DFT results

| Compound | Space group | System | Theory | Remark | Result | experiment |
|---|---|---|---|---|---|---|
| Mg₃N₂ | R3̄c | - | CAM-B3LYP | - | calculated bandgap energy 5.56 eV | Mg3N2 (anti-bixbyite, Ia-3): band gap = 2.8 eV |
| CaZnSi2N4 | I-4 | - | WC | - | m_h* (harmonic average over directions) 2.792 m₀ | - |
| BaPdPt₂O₆ | Cmmm | fixed SrPdPt₂O₆ cell | optB88-vdW | - | density of states within about 0.2 eV of the Fermi energy 0.253 states/eV per atom | - |
| CaZnAgSi₂ | I4̄m2 | - | WC | - | density of states within about 0.2 eV of the Fermi energy 0.205 states/eV per atom | - |
| LuInSe2 | R3m | -1% biaxial strain in the (0001) plane | HISS | - | calculated bandgap energy 1.14 eV | - |
| KCuO | I4/mmm | +3% biaxial strain in the (001) plane | DFT-HSE06 | - | lattice parameter a 9.641 angstrom; c-axis lattice parameter 5.403 angstrom; theoretical density 3.139 g/cc; average nearest-neighbor distance ⟨d_NN⟩ 2.137 angstrom; d_min(Cu–first shell) 1.837 angstrom; maximum first-shell bond length around copper 1.837 angstrom | unstrained KCuO (I4/mmm): a = 9.35, c = 5.44 Å (diffraction); unstrained KCuO (KAgO type, I-4m2): density = 3.32 g/cm³ (X-ray density) |
| KYS₂ | R3̄m | (112̄0) plane strained biaxially by +2% | WC | - | strain energy per atom 6.064 meV/atom; mean biaxial stress (tension positive) 1.868 GPa | - |
| BaPdLiGa | R3m | - | DFT-PBEsol | - | incompressibility 43 GPa | - |
| TlClBr₂ | P1 | - | r²SCAN+D3(BJ) | - | atomic volume 31.4 A^3/atom | - |
| NaIrTe₂ | P3̄m1 | - | DFT-r2SCAN | - | formation enthalpy -0.60 eV/atom | - |
| MgTe | Fm3̄m | - | DFT-PBEsol | - | atomic volume 25.8 A^3/atom | MgTe (P63mc): volume = 32.42 Å³/atom (diffraction) |
| 1T-PdSe₂ | - | - | DFT (LDA) | without LO-TO splitting | highest-frequency Γ mode without LO–TO splitting 232 1/cm | PdSe2 (orthorhombic puckered pentagonal layered, Pbca): highest zone-centre phonon = 271.5 cm⁻¹ (300 K, Raman) |
| SnGe5C2 | Cmm2 | at 8 GPa | PET-OMat-S (machine-learned potential) | doubtful: it relaxed to a cell whose proportions differ from the given one's by over 8% | atomic volume 17.2 A^3/atom | - |
| KAlSbH | R3m | (0001) plane strained biaxially by -2% | DFT-r2SCAN | - | static dielectric constant κ 8.8 | - |
| TiSnPtSe₆ | P312 | - | optB86b-vdW | - | atomic volume 23.9 A^3/atom | - |
| Nb3AsN | Pm-3m | - | MACE-MPA-0 (machine-learned potential) | - | lowest optical-branch frequency at the BZ center (negative for an imaginary mode) -44.91 1/cm | - |